Calculated properties

| compound | space group | system | method | remark | result | experiment |
|---|---|---|---|---|---|---|
| 6H-zinc sulfide | - | ε_biax = -4.5% in the (0001) plane | Stillinger-Weber (force field) | - | strain energy per atom 49.50 meV per atom; mean biaxial stress (tension positive) -11.81 GPa | - |
| monoclinic W3MoS4Se4 | Cm, no. 8 | ε_biax = +0.8% in the (100) plane | GFN1-xTB (tight binding) | - | electron effective mass 0.87 m_e | - |
| hexagonal SrNi5 | P6/mmm, no. 191 | lattice fixed to that of LaNi5 | LDA | - | magnetization M 0.00 μB/atom | - |
| lonsdaleite silicon | - | uniaxial strain ε = +0.8% along [0001] | r²SCAN | - | lattice constant a 3.825 Å; lattice parameter c 6.387 Å; D_calc 2.305 g/cc; mean nearest-neighbor separation 2.353 Å; distance from silicon to the closest atom in its first coordination shell 2.353 Å; longest center-to-vertex distance in the Si coordination polyhedron 2.381 Å | unstrained Si (Fd-3m): density 2329 kg/m³ (293 K); unstrained Si (Si(IV), hexagonal hP4, P63/mmc): a = 3.8, c = 6.28 Å (293 K, metastable phase) |
| monoclinic YLuF6 | P2/m, no. 10 | - | optB88-vdW | - | E_form -4.34 eV atom⁻¹ | - |
| monoclinic MoTa2VO8 | Cm, no. 8 | - | PBE | - | volume per atom 13.2 A^3/atom | - |
| tetragonal thallium monoselenide | I4/mcm, no. 140 | - | r²SCAN | - | elastic stiffness c33 70.57 GPa; elastic stiffness c44 10.85 GPa; isotropic Poisson ratio (VRH) 0.291; polycrystalline longitudinal sound velocity 2.346 km/s; isotropic aggregate VS 1.273 km/s; Debye characteristic temperature from elastic data 137.4 K | Debye temperature 180 K (tetragonal) |
| orthorhombic Ta2Nb3C5 | Immm, no. 71 | +1.5% strain along the [100] axis, no transverse cell relaxation | r²SCAN | - | electronic density of states near the Fermi level (within about 0.2 eV) 0.341 states/eV per atom; strain energy per atom 4.655 meV per atom; σ_uniaxial (tensile > 0) 8.890 GPa | - |
| cubic strontium titanate | Pm-3m, no. 221 | P = 2 GPa | WC | - | calculated Eg^dir 2.197 eV | SrTiO3 (perovskite, Pm-3m) at ambient pressure: smallest direct gap 3.75 eV (ellipsometry) |
| rhombohedral YLuScAlO6 | R3, no. 146 | - | WC | doubtful | mh* (harmonic average over directions) 1.880 m_e | - |
| cubic K2TlCrF6 | Fm-3m, no. 225 | - | PBEsol | - | magnetization M 0.30 μB/atom | - |
| orthorhombic phosphorus pentoxide (P2O5) | Fdd2, no. 43 | - | PBE | doubtful: it includes the strain energy of another functional's geometry | E_form -1.86 eV atom⁻¹ | formation enthalpy -3096 kJ/mol for P4O10 (orthorhombic, 298 K) |
| rhombohedral ScTaPd2Pb2 | R3m, no. 160 | - | PBE | doubtful | mh* (harmonic average over directions) 0.881 m_e | - |
| tetragonal CsInS2 | I4/mcm, no. 140 | - | r²SCAN | without LO-TO splitting | top zone-centre optical mode 331 cm^-1 | - |
| tetragonal PtAl | P4/mmm, no. 123 | - | PBEsol | - | volume per atom 14.3 A^3/atom | - |
| rhombohedral MgZn4S5 | R3m, no. 160 | +3% (0001) biaxial strain, out-of-plane dimension fixed | LDA | - | mean nearest-neighbor separation 2.338 Å; distance from sulfur to the closest atom in its first coordination shell 2.323 Å; longest center-to-vertex distance in the S coordination polyhedron 2.463 Å | - |
| monoclinic BiSb3Se4Te2 | Pm, no. 6 | +2.4% (001) biaxial strain, out-of-plane dimension fixed | HSE06@PBE | - | calculated Eg^dir 0.674 eV | - |
| cubic NbCu | Pm-3m, no. 221 | - | PBEsol | - | average vF 4.198 10⁵ m/s | - |
| monoclinic SiGe | Cm, no. 8 | - | GFN1-xTB (tight binding) | - | calculated Eg^dir 0.363 eV | - |
| monoclinic SnSiO4 | Cc, no. 9 | - | MACE-MPA-0+D3(BJ) (machine-learned potential) | - | volume per atom 16.2 A^3/atom | - |
| trigonal HfZr2TiS8 | P3m1, no. 156 | - | rev-vdW-DF2 | - | E_form -1.64 eV atom⁻¹ | - |
| cubic SrBF4I | F-43m, no. 216 | - | PBE | - | E_form -2.74 eV atom⁻¹ | - |
| orthorhombic CoNi3Si8 | Cmmm, no. 65 | ε_biax = -0.5% in the (001) plane | WC | - | electronic density of states near the Fermi level (within about 0.4 eV) 0.196 states/eV per atom; strain energy per atom 0.605 meV per atom; mean biaxial stress (tension positive) -1.595 GPa | - |
| zincblende hafnium carbide | - | - | PET-MAD-S 1.6+D3(BJ) (machine-learned potential) | - | volume per atom 15.7 A^3/atom | - |